At the revPBE level, β-CuCl shows a volume of 21.1 Å³ per atom. Measurements on it find a volume of 21.25 Å³/atom (diffraction).
At the DFT-PBE level, Mg4Cr3B5 in C2/m, no. 12 shows a net magnetic moment of 0.00 μB per atom.